{"compound": "Ti4NbN5", "space_group": "C2/m, No. 12", "method": "r2SCAN meta-GGA", "bulk elastic modulus [GPa]": 301}
{"compound": "Ti4In3Al", "space_group": "P4/mmm", "method": "r2SCAN meta-GGA", "bulk elastic modulus [GPa]": 102}
{"compound": "Sc4Ga3Si", "space_group": "Pmm2, No. 25", "method": "r2SCAN meta-GGA", "bulk elastic modulus [GPa]": 89}
{"compound": "ScPd6Sb", "space_group": "P4/mmm, No. 123", "method": "r2SCAN meta-GGA", "bulk elastic modulus [GPa]": 162}
{"compound": "Fe3S8", "space_group": "R-3, No. 148", "method": "r2SCAN meta-GGA", "bulk elastic modulus [GPa]": 107}
{"compound": "Tb4Ir7Ge6", "space_group": "Im-3m, No. 229", "method": "r2SCAN meta-GGA", "bulk elastic modulus [GPa]": 172}
{"compound": "C9H4MnN2O4", "space_group": "P2_1/c, No. 14", "method": "r2SCAN+rVV10", "bulk elastic modulus [GPa]": 34}
{"compound": "SrCo2Ga9", "space_group": "P6/mmm, No. 191", "method": "r2SCAN meta-GGA", "bulk elastic modulus [GPa]": 87}
{"compound": "CoV2S4", "space_group": "C2/m", "method": "r2SCAN meta-GGA", "bulk elastic modulus [GPa]": 80}
{"compound": "BaSrMgTaO6", "space_group": "F-43m, No. 216", "method": "r2SCAN meta-GGA", "bulk elastic modulus [GPa]": 132}
{"compound": "PdAu2Al6", "space_group": "Immm, No. 71", "method": "r2SCAN meta-GGA", "bulk elastic modulus [GPa]": 118}
{"compound": "Ca4ZnSn2", "space_group": "R-3m, No. 166", "method": "r2SCAN meta-GGA", "bulk elastic modulus [GPa]": 35}
{"compound": "Co2TiGa", "space_group": "Fm-3m", "method": "r2SCAN meta-GGA", "bulk elastic modulus [GPa]": 176}
{"compound": "MgFeF4", "space_group": "Cmmm, No. 65", "method": "r2SCAN+U", "bulk elastic modulus [GPa]": 109}
{"compound": "Ba5AuAs", "space_group": "P2_1/m, No. 11", "method": "r2SCAN+rVV10", "bulk elastic modulus [GPa]": 11}
{"compound": "C4H6O6", "space_group": "P21", "method": "r2SCAN+rVV10", "bulk elastic modulus [GPa]": 25}
{"compound": "Na14Mn2O9", "space_group": "P-3, No. 147", "method": "r2SCAN+U", "bulk elastic modulus [GPa]": 58}
{"compound": "La2NbO5", "space_group": "I4/m, No. 87", "method": "r2SCAN meta-GGA", "bulk elastic modulus [GPa]": 129}
{"compound": "VCrGa", "space_group": "I4mm, No. 107", "method": "r2SCAN meta-GGA", "bulk elastic modulus [GPa]": 122}
{"compound": "La4Co4Ga", "space_group": "C2/m, No. 12", "method": "r2SCAN meta-GGA", "bulk elastic modulus [GPa]": 54}
{"compound": "quartz-type BAsO4", "measured": "BAsO4 (I-4): bulk modulus 49 GPa (powder, high-pressure X-ray diffraction)", "method": "r2SCAN meta-GGA", "bulk elastic modulus [GPa]": 87}
{"compound": "Hf4ZrRh", "space_group": "P4/mmm", "method": "r2SCAN meta-GGA", "bulk elastic modulus [GPa]": 120}
{"compound": "MgPd2Sn", "space_group": "Fm-3m, No. 225", "method": "r2SCAN meta-GGA", "bulk elastic modulus [GPa]": 127}
{"compound": "La2IrAgZn", "space_group": "P2_1/m, No. 11", "method": "r2SCAN meta-GGA", "bulk elastic modulus [GPa]": 54}